Calculated properties

At the PBE level, fcc Ni shows an elastic tensor component C12 of 158.1 GPa, an elastic tensor component C44 of 129.4 GPa and a largest atomic spin magnetic moment of 0.657 μB. As measured, it has a C12 of 147 GPa (cubic, single crystal, 298 K), a C44 of 124.7 GPa (single crystal, 293 K, adiabatic) and an ordered moment of 0.6 μB (for Ni, reduced to saturation at 0 K).